Computed values

[r²SCAN] trigonal Cl1 Mg1 O6 Tl1 (P312): mean atomic volume = 11 Å³/atom
[r²SCAN] monoclinic Be3 Se1 Te3 Zn1 (Pm), -1% isotropic strain within the (100) plane: mean atomic volume = 22 Å³/atom
[r2SCAN+D3(BJ)] tetragonal In1 S2 Sb1 (P4/mmm): mean atomic volume = 23 Å³/atom
[GAM] Pb3SnSe4 (C2/m): mean atomic volume = 32 Å³/atom
[r²SCAN] orthorhombic copper germanium selenide (Imm2), +1% isotropic strain within the (001) plane: mean atomic volume = 22 Å³/atom [measured: unstrained Cu2GeSe3 (Cc): volume = 21.48 Å³/atom (293 K, diffraction)]
[PBEsol] RuRhPtAl3 (Amm2): mean atomic volume = 13 Å³/atom
[HSE06] KLi2Sb (Fm-3m): mean atomic volume = 23 Å³/atom
[PET-OMAD-S (machine-learned potential)] trigonal C1 Cu1 S2 Ta2 (P3m1): mean atomic volume = 14 Å³/atom
[MS1] RuCu2Al4 (I4/mmm): mean atomic volume = 14 Å³/atom
[r²SCAN] orthorhombic Mo1 Ti1 V2 (Immm): mean atomic volume = 15 Å³/atom
[HSE06] monoclinic Sb1 Te1 Y2 (C2/m): mean atomic volume = 29 Å³/atom
[HSE06] RuO2 (P42/mnm), -0.75% biaxial strain in the (001) plane: mean atomic volume = 10 Å³/atom [measured: unstrained RuO2 (P42/mnm): volume = 10.46 Å³/atom (diffraction)]
[HSE12] tetragonal Cs2 F4 Nb1 (I4/mmm) (remark: doubtful: this method may have relaxed the cell to another structure than the given one): mean atomic volume = 21 Å³/atom
[LDA] TiRuPtAl (P4mm): mean atomic volume = 14 Å³/atom
[r²SCAN] monoclinic K1 O3 Zr1 (C2/m): mean atomic volume = 14 Å³/atom
[r²SCAN] Zn2Cd2SSe2Te (Cm): mean atomic volume = 26 Å³/atom
[r2SCAN+SOC] Pt3Cd2 (P-3m1): mean atomic volume = 17 Å³/atom
[MACE-MPA-0 (machine-learned potential)] tetragonal Al1 N1 Sc2 V1 (P4/mmm): mean atomic volume = 16 Å³/atom
[Stillinger-Weber (force field)] ZnHgS2 (Pmn21), -1.5% biaxial strain in the (001) plane: mean atomic volume = 24 Å³/atom
[PBEsol] tetragonal Ni1 Pd2 Sc3 (P4/mmm), -1% axial strain in the [110] direction: mean atomic volume = 17 Å³/atom
[MS1] chalcopyrite ZnSnAs2 (I-42d): mean atomic volume = 25 Å³/atom [measured: volume = 25.04 Å³/atom (diffraction)]
[PBEsol] tetragonal Al2 Mg1 Te4 (I-4): mean atomic volume = 32 Å³/atom
[PET-OMAD-S (machine-learned potential)] hexagonal As1 Cu1 Y1 (P63/mmc): mean atomic volume = 18 Å³/atom
[r²SCAN] trigonal Al1 C1 N1 Si1 (P3m1), -1.5% isotropic strain within the (11-20) plane: mean atomic volume = 10 Å³/atom